First-principles data

CdHgZnS3 (No. 8) was studied in PET-OMat-S (machine-learned potential), where its mean atomic volume equals 24 Å³ per atom.

Within PBE, Nb_Ti in Ge2TiSnO6 (No. 160) (1/4 substitution) (remark: doubtful) is found to have a M_tot per cell of 0.406 μB and a maximum site-projected spin moment of 0.075 μB.

Within PBE, the (010) face of Y2Sc3N5 (No. 71) (d_slab = 9.3 Å) is found to have an electron affinity (EA) of 3.1 eV.

Within PW91, a sheet of Zr2TeSe3 is found to have a vacuum work function of 5.0 eV.

Within PBE+D3, V_Te⁰ (next to 3 Sb) in BiSbTe3 (No. 160) (35-atom supercell, referenced to the pure elements) (remark: doubtful: it includes the strain energy of another functional's geometry) is found to have an E_f of 1.4 eV.

Within SevenNet-0 (machine-learned potential), the (100) surface of GaNbO4 (I-4m2) (3.8 Å film) is found to have a surface energy of 0.4 J/m^2.

Within PBEsol, the (0001) face of Zr3C2 (No. 167) (d_slab = 5.4 Å) is found to have a vacuum work function of 4.2 eV.

Within optB88-vdW, RuSi2 (No. 225) is found to have a computed E_gap of 0.0 eV.

Within SevenNet-0 (machine-learned potential), Ru9Hg3B2C (P-3m1) (remark: doubtful: it relaxed to a cell whose proportions differ from the given one's by over 8%) is found to have a formation energy from the elements of 0.4 eV/atom.

Sn2GeSiO8 (No. 44) was studied in r2SCAN, where its formation energy from the elements equals -2.0 eV/atom.

Within PBEsol, the (010) surface of IrPd3 (P21/m) (7.7 Å film) is found to have a vacuum work function of 5.3 eV.

As measured, WSSe (alloy, P63/mmc) has an optical gap of 1.77 eV (1 layer, micro-photoluminescence peak). WSSe (No. 160) was studied in SCAN, where its computed minimum direct band gap equals 1.845 eV.